DFT results

| Formula | Symmetry | Case | Functional | Remark | Volume [Å³/atom] | expt. |
|---|---|---|---|---|---|---|
| hexagonal Mn₆PtAl₂ | P-62m | under 5 GPa | PBEsol | doubtful | 11.5 | - |
| monoclinic TiSnS₄ | Pc | - | PBEsol | - | 19.0 | - |
| rhombohedral Sc₂AlBiO₆ | R3 | R3 atomic arrangement with 88% mixed pairs | PBEsol | - | 11.7 | - |
| rhombohedral HfWCSi | R3m | - | PET-OMAD-S (machine-learned potential) | - | 14.0 | - |
| In8TeSeS6 | Cm | - | PET-OMat-S (machine-learned potential) | - | 28.2 | - |
| rhombohedral Fe₃SnSi | R3m | - | PBE | - | 14.4 | - |
| trigonal GaAl₂PAs₂ | P3m1 | under uniaxial strain of +0.5% in the [0001] direction | GFN1-xTB (tight binding) | - | 22.2 | - |
| tetragonal KCdSb | P4/nmm | under uniaxial strain of -0.75% in the [110] direction | AM05 | - | 31.7 | - |
| tetragonal CuInSn | I4mm | - | rev-vdW-DF2 | - | 21.0 | - |
| cubic antiperovskite MgCNi₃ | - | - | r²SCAN | - | 10.8 | - |
| ZrO2 | P42/nmc | - | PBE | - | 11.5 | volume = 11.16 Å³/atom (diffraction) |
| trigonal GeSiO₄ | P-3m1 | - | r²SCAN | - | 18.7 | - |
| tetragonal Bi₂ScAlO₆ | P4/mmm | - | PBEsol | - | 11.8 | - |
| MgCd2HgTe4 | Cm | -1.2% uniaxial strain along [001] | WC | - | 34.3 | - |
| hexagonal TaLiS₂ | P6₃/mmc | - | r²SCAN | - | 18.7 | - |
| trigonal PtSiCSn | P3m1 | under 12 GPa | PBE | - | 15.3 | - |